First-principles data

GGA-PBEsol run on In3Al2Sb5 (R3m) finished: strong-absorption onset (α = 10 μm⁻¹) = 1.481 eV, reflectance R at λ = 589 nm = 44.50 %, real refractive index (589 nm) = 4.177, 589 nm extinction coefficient = 1.817, real refractive index (193 nm) = 0.696, 193 nm extinction coefficient = 2.034
GGA-PBEsol run on Pr2O3 (P-3m1), -3.6% biaxial strain in the (11-20) plane finished: volume = 14.0 Å³/atom; vs lab value: unstrained Pr2O3 (P321): volume 15.40 Å³/atom (diffraction)
WC run on orthorhombic antimony(III) sulfide (Sb2S3) (Fddd) finished: calculated band gap E_g = 0.18 eV; vs lab value: Sb2S3 (orthorhombic, Pnma): band gap 1.72 eV (298 K, direct)
r2SCAN+rVV10 run on rutile stannic oxide (P4_2/mnm), biaxial ε_∥ = -3%, (100) plane finished: m_e* = 0.24 m_e; vs lab value: unstrained SnO2 (P42/mnm): electron mass 0.3 m_e (density-of-states)